Simulation summary

compound  space group  system  experimental value  functional  result
MgPt3O6  Cmmm, orthorhombic  -  -  AFQMC on cohesion (with the RPA's size correction)  cohesive energy by AFQMC 4.683 eV per atom; share of the cohesive energy that comes from correlation 59 %
LaZnAl  C2/m, monoclinic  -  -  r2SCAN  density 5.55 g/cm³; energy above competing phases 2 meV/atom; states at Fermi level 0.36 per eV per atom
Mn3TeO6  R-3, rhombohedral  -  -  r2SCAN+U  net magnetic moment 0.00 μB per atom
Pt3In2  P63/mmc  -  -  r2SCAN  net magnetic moment 0.00 μB per atom
cubic CaZrF6  Fm-3m, cubic  -  -  PET-MAD corrected by r2SCAN, by classical dynamics  mean linear thermal expansion from 300 to 800 K -7.1 10⁻⁶/K
Cu3Au-type Mn3Sb (110) surface  -  -  -  r2SCAN  surface energy 1.08 J/m²
CuTaS3  Pnma, orthorhombic  -  band gap 1.24 eV (photoluminescence)  HSE06+D3  calculated least direct gap 1.16 eV; density 6.05 g/cm³; energy above competing phases 18 meV/atom
Ba2CoH6  Fm-3m  -  -  r2SCAN  volume 13.5 Å³ per atom
CdAs2  I4_122, tetragonal  -  formation enthalpy -17.6 kJ/mol, or -0.0608 eV/atom (298.15 K)  r2SCAN+rVV10  formation energy -0.13 eV per atom
In4Sb3P  P-43m, cubic  -  -  HSE06  calculated least direct gap 0.38 eV
SrMn2As2  I4/mmm  -  -  HSE06  calculated band gap 1.04 eV
RbHgSb  P6_3/mmc, hexagonal  -  -  the relaxation of a second structure type (r2SCAN+rVV10)  calculated change of the functional's gap to the half-Heusler form 0.00 eV; change of volume to the half-Heusler form -5.5 %
Ba2Bi2O2Te3  C2/m, monoclinic  -  -  HSE06  calculated band gap 1.70 eV
Ti2V4O9  P-3c1, trigonal  -  -  r2SCAN+U  volume 10.3 Å³ per atom
FeGa2Se4  P-42m  -  -  r2SCAN  net magnetic moment 0.00 μB per atom
MnFeB2  P2_1/m, monoclinic  -  -  r2SCAN  bulk modulus 235 GPa
TaNb3Ni2  Fmm2, orthorhombic  -  -  r2SCAN  formation energy -0.19 eV per atom
ThPt3  P6_3/mmc, hexagonal  -  -  r2SCAN  volume 18.8 Å³ per atom
corderoite (Hg3S2Cl2)  -  (100) facet  -  r2SCAN+rVV10  surface energy 0.41 J/m²
rhombohedral Sb2Se3  R-3m, rhombohedral  -  Sb2Se3 (orthorhombic, Pnma): smallest direct gap 1.17 eV (298 K)  HSE06  calculated least direct gap 0.32 eV
cubic perovskite SrNiO3  -  -  -  r2SCAN  net magnetic moment 0.24 μB per atom
Mn3(SeO3)4  P2_1/c, monoclinic  -  -  r2SCAN+U+rVV10  formation energy -1.26 eV per atom
Cs3AuSn4  Pmmn, orthorhombic  -  -  r2SCAN  net magnetic moment 0.00 μB per atom
Cs2NaTlF6  Fm-3m, cubic  -  -  r2SCAN  formation energy -2.69 eV per atom
Ba2CaI6  P2_1/c, monoclinic  -  -  r2SCAN  shear modulus 7 GPa; Young's modulus 19 GPa
chalcopyrite MgSiAs2  I-42d, tetragonal  -  -  r2SCAN0  net magnetic moment 0.00 μB per atom
cubic Li3Bi  Fm-3m, cubic  -  -  r2SCAN  net magnetic moment 0.00 μB per atom
Sr5Mn2N6  C2/c  -  -  r2SCAN  largest atomic moment 1.83 μB; magnetisation 0.00 T; lead of parallel spins over the best other order -3 meV per magnetic atom
sillenite Bi12ZrO20 (301) surface  -  -  -  r2SCAN  surface energy 0.57 J/m²
HfGaGe  Cmcm, orthorhombic  -  -  r2SCAN  volume 17.6 Å³ per atom
Li3RhAl4  Im-3m  (100) surface  -  r2SCAN  surface energy 0.95 J/m²
CaAu3Si (101) surface  P4/nmm, tetragonal  -  -  r2SCAN  work function 3.97 eV